When Au6CuSn12 (space group R-3, No. 148) is calculated with r2SCAN meta-GGA, the lattice constant a is 12.13 Å, the lattice constant c is 11.44 Å, the density is 9.130 g/cm³, the mean distance to the nearest neighbour is 2.714 Å and the shortest distance between two atoms is 2.646 Å.
When FeOBr (space group P2/c) is calculated with rVV10, the lattice constant a is 3.518 Å, the lattice constant b is 8.304 Å and the lattice constant c is 5.050 Å.
When Be substituting for Al (next to 2 As and 2 Sb) in InAl4As3Sb2 (space group C2) (1 in 12) is calculated with r2SCAN meta-GGA, the lattice constant a is 13.17 Å, the lattice constant b is 5.901 Å, the lattice constant c is 9.367 Å, the mean distance from the doped site to its 4 nearest neighbours is 2.390 Å and the change in volume per atom is -1.667 %.
We ran r2SCAN meta-GGA on Mg3Zn5O8 (space group Pm) and found that its lattice constant a is 5.582 Å, its lattice constant b is 3.226 Å and its lattice constant c is 10.68 Å.
When Ni on the Pd site in IrRh6Pd (space group P4/mmm, No. 123) (1 out of 4) is calculated with r2SCAN meta-GGA, the lattice constant a is 3.803 Å, the lattice constant c is 7.632 Å, the mean distance from the doped site to its 12 nearest neighbours is 2.675 Å and the change in volume per atom is -0.844 %.
We ran r2SCAN meta-GGA on Mg2HfZrSb4 (space group P2/m, No. 10) and found that its lattice constant a is 7.136 Å, its lattice constant b is 4.119 Å, its lattice constant c is 7.375 Å, its density is 6.517 g/cm³, its mean distance to the nearest neighbour is 2.935 Å and its mean distance from Mg to its 6 nearest neighbours is 2.968 Å.
We ran r2SCAN meta-GGA on Rb4AuBr3 (space group Cmmm, No. 65) and found that its lattice constant a is 9.829 Å, its lattice constant b is 13.88 Å and its lattice constant c is 4.896 Å.
We ran r2SCAN meta-GGA on Cr on the Ta site in Zn3Ta2O8 (space group C2/c, No. 15) (1 out of 4) and found that its lattice constant a is 8.813 Å, its lattice constant b is 8.250 Å, its lattice constant c is 9.440 Å, its mean distance from the doped site to its 6 nearest neighbours is 1.890 Å and its change in volume per atom is -2.590 %.
We ran HSE06 hybrid DFT on theta-Al2O3 and found that its lattice constant a is 11.80 Å, its lattice constant b is 2.908 Å, its lattice constant c is 5.614 Å and its β of the conventional cell is 104.1 °. When Al2O3 (C2/m) is measured, a = 11.86, c = 5.63 Å (powder, X-ray diffraction, on the paper's own axes).
We ran r2SCAN meta-GGA on Lu substituting for V in YVO4 (space group I41/amd) (1 in 6) and found that its lattice constant a is 7.138 Å, its lattice constant c is 6.389 Å, its mean distance from the doped site to its 4 nearest neighbours is 2.061 Å and its change in volume per atom is 1.570 %.
When Pb on the Au site in fischesserite Ag3AuSe2 (1 out of 4) is calculated with r2SCAN meta-GGA, the lattice constant a is 10.21 Å, the mean distance from the doped site to its 2 nearest neighbours is 3.046 Å and the change in volume per atom is 3.603 %.
We ran r2SCAN meta-GGA on Cl on the O site (site 2 of 3) in CsTaP2O8 (space group C2/m, No. 12) (1 out of 24) and found that its lattice constant a is 8.835 Å, its lattice constant b is 5.313 Å, its lattice constant c is 8.862 Å, its mean distance from the doped site to its nearest neighbour is 2.029 Å and its change in volume per atom is 2.131 %.
We ran r2SCAN meta-GGA on F on the O site in Cs2KIrO6 (space group Fm-3m, No. 225) (1 out of 24) and found that its lattice constant a is 9.016 Å, its mean distance from the doped site to its nearest neighbour is 2.171 Å and its change in volume per atom is 0.949 %.
We ran r2SCAN meta-GGA on BaSc2Pt2 (space group I4/mmm, No. 139) and found that its lattice constant a is 4.542 Å and its lattice constant c is 11.83 Å.
We ran r2SCAN meta-GGA on Si on the As site in KZnAs (space group P-6m2, No. 187) (1 out of 12) and found that its lattice constant a is 4.189 Å, its lattice constant c is 5.220 Å, its mean distance from the doped site to its 3 nearest neighbours is 2.352 Å and its change in volume per atom is 0.220 %.
When ZrTiPd2Si4 (space group Pm, No. 6) is calculated with r2SCAN meta-GGA, the lattice constant a is 4.846 Å, the lattice constant b is 3.707 Å, the lattice constant c is 6.976 Å and the β of the conventional cell is 90.27 °.
When Ru substituting for Fe in V2MoFe (space group Fm-3m) (1 in 8) is calculated with r2SCAN meta-GGA, the lattice constant a is 5.922 Å, the mean distance from the doped site to its 8 nearest neighbours is 2.588 Å and the change in volume per atom is 0.939 %.
We ran r2SCAN meta-GGA on Ga substituting for As in PtPd5As (space group P4/mmm) (1 in 4) and found that its lattice constant a is 3.954 Å, its lattice constant c is 6.994 Å, its mean distance from the doped site to its 8 nearest neighbours is 2.492 Å and its change in volume per atom is -0.173 %.
We ran r2SCAN meta-GGA on TaPd6Te (space group P4/mmm, No. 123) and found that its lattice constant a is 3.969 Å and its lattice constant c is 8.206 Å.
We ran r2SCAN meta-GGA on P on the O site (2-fold site) in orthorhombic V2O5 (space group Pmmn, No. 59) (5% P substitution) and found that its lattice constant a is 3.576 Å, its lattice constant b is 11.86 Å, its lattice constant c is 4.261 Å, its mean distance from the doped site to its 2 nearest neighbours is 2.368 Å and its change in volume per atom is 2.820 %.
When Cr3Ir (space group Pm-3n, No. 223) is calculated with r2SCAN meta-GGA, the lattice constant a is 4.605 Å, the density is 11.84 g/cm³, the mean distance to the nearest neighbour is 2.370 Å and the mean distance from Ir to its 12 nearest neighbours is 2.574 Å. Experiment gives it a = 4.668 Å (A15).
We ran r2SCAN meta-GGA on ZrWN2 (space group P-6m2, No. 187) and found that its lattice constant a is 3.658 Å and its lattice constant c is 4.419 Å.
We ran r2SCAN meta-GGA on Hf2S (space group P63/mmc) and found that its lattice constant a is 3.379 Å and its lattice constant c is 11.76 Å. In experiments on Hf2S (P63/mmc), a = 3.37, c = 11.79 Å (X-ray diffraction).
We ran r2SCAN meta-GGA on W on the Nb site in Nb3Al2C (space group P4132, No. 213) (1 out of 12) and found that its lattice constant a is 7.070 Å, its mean distance from the doped site to its 2 nearest neighbours is 2.163 Å and its change in volume per atom is -0.905 %.
When Br on the Te site (site 1 of 6) in CdZn2Te3 (space group P3m1, No. 156) (1 out of 18) is calculated with r2SCAN meta-GGA, the lattice constant a is 4.442 Å, the lattice constant c is 21.77 Å, the mean distance from the doped site to its 4 nearest neighbours is 2.796 Å and the change in volume per atom is 0.948 %.
We ran r2SCAN meta-GGA on Sb on the Mg site in beta-NaFeO2-type MgSiN2 (1 out of 8) and found that its lattice constant a is 5.301 Å, its lattice constant b is 6.544 Å, its lattice constant c is 5.070 Å, its mean distance from the doped site to its 4 nearest neighbours is 2.407 Å and its change in volume per atom is 3.700 %.
We ran r2SCAN meta-GGA on SnSi3 (space group P1, No. 1) and found that its lattice constant a is 4.040 Å, its lattice constant b is 6.987 Å and its lattice constant c is 7.020 Å.
When MgHgBeS3 (space group P3m1, No. 156) is calculated with r2SCAN meta-GGA, the lattice constant a is 3.868 Å, the lattice constant c is 9.661 Å, the density is 4.379 g/cm³, the mean distance to the nearest neighbour is 2.289 Å and the shortest distance between two atoms is 2.055 Å.
We ran r2SCAN meta-GGA on B substituting for N (site 1 of 5) in Ti2Nb4CN5 (space group P1) (1 in 15) and found that its lattice constant a is 4.375 Å, its lattice constant b is 5.379 Å, its lattice constant c is 6.202 Å, its mean distance from the doped site to its 6 nearest neighbours is 2.173 Å and its change in volume per atom is 0.801 %.
When Yb4Bi3 (space group I-43d, No. 220) is calculated with r2SCAN meta-GGA, the lattice constant a is 9.494 Å. Measurements on it find a = 9.572 Å.
When NbMoRuC (space group P-6m2) is calculated with r2SCAN meta-GGA, the lattice constant a is 3.025 Å, the lattice constant c is 13.44 Å, the density is 9.415 g/cm³, the mean distance to the nearest neighbour is 2.283 Å and the shortest distance between two atoms is 2.106 Å.
We ran r2SCAN meta-GGA on Sn on the Zn site in stannite Cu2ZnGeSe4 (1 out of 4) and found that its lattice constant a is 5.687 Å, its lattice constant c is 11.14 Å, its mean distance from the doped site to its 4 nearest neighbours is 2.795 Å and its change in volume per atom is 3.438 %.